{"compound": "Pt3V2S6Se4", "space_group": "P3m1, trigonal", "method": "rev-vdW-DF2", "formation energy [eV atom⁻¹]": -0.6}
{"compound": "ZnHg2CdS4", "space_group": "P3m1, trigonal", "method": "DFT (r2SCAN)", "formation energy [eV atom⁻¹]": -0.6}
{"compound": "Fe2Pt5Ni2Si", "space_group": "P4/mmm", "method": "hybrid DFT (HSE06)", "remark": "doubtful: it includes the strain energy of another functional's geometry", "formation energy [eV atom⁻¹]": -0.4}
{"compound": "Ni8W", "space_group": "I4/mmm, tetragonal", "method": "DFT (r2SCAN)", "formation energy [eV atom⁻¹]": 0.0}
{"compound": "PbVGe", "space_group": "P3_112, trigonal", "method": "MS1", "remark": "doubtful: it includes the strain energy of another functional's geometry", "formation energy [eV atom⁻¹]": 0.2}
{"compound": "Hf4PtSe6Te4", "space_group": "P3m1", "method": "rev-vdW-DF2", "formation energy [eV atom⁻¹]": -1.0}
{"compound": "Zn4Ba3Ge2", "space_group": "C2/m, monoclinic", "method": "DFT (r2SCAN)", "formation energy [eV atom⁻¹]": -0.4}
{"compound": "ZnLi2SiO4", "space_group": "C2/m, monoclinic", "method": "RPA@r2SCAN", "formation energy [eV atom⁻¹]": -2.4}
{"compound": "chrysene (C18H12)", "method": "r2SCAN+D3(BJ)", "formation energy [eV atom⁻¹]": -0.1, "experimental value": "formation enthalpy = 145 kJ/mol, or 0.0502 eV/atom (298.15 K, combustion calorimetry)"}
{"compound": "C4H9NO3", "space_group": "P2_12_12_1, orthorhombic", "method": "r2SCAN+D4", "formation energy [eV atom⁻¹]": -0.6, "experimental value": "formation enthalpy = -776.3 kJ/mol, or -0.4733 eV/atom"}
{"compound": "Au2TlRbI4", "space_group": "I222, orthorhombic", "method": "hybrid DFT (HSE06)", "formation energy [eV atom⁻¹]": -0.7}
{"compound": "CsNaOsO4", "space_group": "I-4", "method": "MACE-MPA-0 (machine-learned potential)", "formation energy [eV atom⁻¹]": -1.5}
{"compound": "Cu3Co4Fe", "space_group": "Pmmm, orthorhombic", "method": "DFT (PBEsol)", "formation energy [eV atom⁻¹]": 0.1}
{"compound": "Ni2ZrP2", "space_group": "I4/mmm, tetragonal", "method": "DFT (PBEsol)", "formation energy [eV atom⁻¹]": -1.0}
{"compound": "Lu4CO3", "space_group": "Cmmm", "method": "DFT (r2SCAN)", "formation energy [eV atom⁻¹]": -2.6}
{"compound": "C20H12Cl2N4O4", "space_group": "Cc, monoclinic", "method": "PBEsol+D3", "remark": "doubtful: it includes the strain energy of another functional's geometry", "formation energy [eV atom⁻¹]": -0.1}
{"compound": "ferroelectric orthorhombic ZrO2", "method": "DFT (PBEsol)", "formation energy [eV atom⁻¹]": -3.6, "experimental value": "ZrO2 (phase not stated): formation enthalpy = -1101.3 kJ/mol, or -3.8047 eV/atom (298 K)"}
{"compound": "Sn2C3Si3", "space_group": "Amm2, orthorhombic", "method": "revTPSS", "formation energy [eV atom⁻¹]": 0.7}
{"compound": "Ge4H6Cl10Si4", "space_group": "P-1, triclinic", "method": "r2SCAN+D3(BJ)", "formation energy [eV atom⁻¹]": -0.7}
{"compound": "C6H18Si2Se", "space_group": "C2/c, monoclinic", "method": "r2SCAN+D3(BJ)", "formation energy [eV atom⁻¹]": -0.3}
{"compound": "Sr4Ni3AuIn4", "space_group": "Pm", "method": "DFT (LDA)", "remark": "doubtful: it includes the strain energy of another functional's geometry", "formation energy [eV atom⁻¹]": -0.3}
{"compound": "MgRuCuZn", "space_group": "Pmmm", "method": "RPA@r2SCAN", "formation energy [eV atom⁻¹]": -0.1}
{"compound": "MgHf5", "space_group": "P-62m", "method": "MACE-MPA-0 (machine-learned potential)", "formation energy [eV atom⁻¹]": 0.0}
{"compound": "YHfSb", "space_group": "P4/nmm", "method": "DFT (r2SCAN)", "formation energy [eV atom⁻¹]": -0.9}